[r²SCANh] cubic scandium mononitride, under biaxial strain of +2.4% in the (001) plane: theoretical band gap = 0.89 eV; vs measured: unstrained ScN (Fm-3m): band gap 0.9 eV
[LDA] rhombohedral O6 Pb2 Sn1 Zr1 in #160: theoretical band gap = 2.86 eV
[GW (G0W0 from PBEsol)] cubic hafnia in #225: theoretical band gap = 5.19 eV; vs measured: HfO2 (monoclinic, P21/c): band gap 5.7 eV
[GGA-PBE] Ru2CoNiSi8 in Cm, +2% uniaxial strain along [010]: theoretical band gap = 0.00 eV
[GFN1-xTB (tight binding)] WMoS4 in P-3m1, +1% biaxial strain in the (0001) plane: theoretical band gap = 0.52 eV; vs measured: unstrained WMoS4 (alloy, P63/mmc): band gap 1.4 eV (photoluminescence at ambient conditions)
[GGA-PBE] tetragonal Br3 Cl3 Cs2 Sn2 in #99, +0.8% [100] uniaxial strain: theoretical band gap = 0.70 eV; vs measured: unstrained CsSnCl1.5Br1.5 (alloy, Pm-3m): band gap 2.26 eV (diffuse reflectance)
[revPBE] cubic perovskite PTO, Pm-3m starting model: theoretical band gap = 1.68 eV
[HSE06@PBE] monoclinic Cd1 Mg1 Se4 Zn2 in #6, at the lattice parameters of MgCdZn2S4: theoretical band gap = 2.68 eV
[GGA-PBE] hexagonal ordered Pt2Ge1.5Si1.5 in #187, +1% [11-20] uniaxial strain: theoretical band gap = 0.00 eV
[PBE0@PBE] rhombohedral Al1 Bi1 O3 in #160, under biaxial strain of +1.5% in the (0001) plane: theoretical band gap = 4.77 eV
[HSE06@PBE] hexagonal yttrium(III) chloride in #176, -2.4% [0001] uniaxial strain: theoretical band gap = 5.31 eV
[GGA-PBE] Pt2In3Ga in P-4m2, at 4.5 GPa: theoretical band gap = 0.00 eV
[PW91] Zn2SSe in R3m: theoretical band gap = 1.31 eV
[GGA-PBE] orthorhombic PZT 50/50 in #25: theoretical band gap = 2.30 eV
[LDA] Zr2TiSnS8 in C2/m, +1.6% biaxial strain in the (100) plane: theoretical band gap = 0.00 eV
[GGA-PBEsol] spinel MgRh2O4, uniaxially strained by -3% along [001], zero transverse strain: theoretical band gap = 1.08 eV
[GGA-PBE] cubic Cs1 I6 Rb1 Zr1 in #216: theoretical band gap = 1.79 eV
[GFN1-xTB (tight binding)] hexagonal tungsten disulphide in #194, under biaxial strain of -2.4% in the (0001) plane: theoretical band gap = 1.84 eV; vs measured: unstrained WS2 (P63/mmc): band gap 1.4 eV (indirect, bulk)
[GGA-PBE] hexagonal ordered Pd2Ge0.5Si0.5 in #187, under an applied pressure of 6 GPa: theoretical band gap = 0.00 eV
[GGA-PBEsol] cubic Ni1 P1 V1 in #216, shear strain of +2.4% between the [001] and [110] directions: theoretical band gap = 0.00 eV
[r²SCAN] tetragonal Hg1 I4 Na2 in #82: theoretical band gap = 2.65 eV
[HSE] orthorhombic Ge1 O4 Ti1 in #65: theoretical band gap = 2.81 eV
[GGA-PBEsol] Si2N2O in Cmc21: theoretical band gap = 4.86 eV
[GGA-PBE] hexagonal C1 Li1 in #194: theoretical band gap = 0.00 eV